Computed values

Q: What does r2SCAN+rVV10 give for C11H13BrO3 (space group C2)?
A: The volume is 9.7 Å³/atom.

Q: What does DFT-r2SCAN give for LuTaO4 (space group I41/a)?
A: The volume is 11.8 Å³/atom.
When LuTaO4 (P2/c) is measured, the volume is 11.92 Å³/atom (diffraction).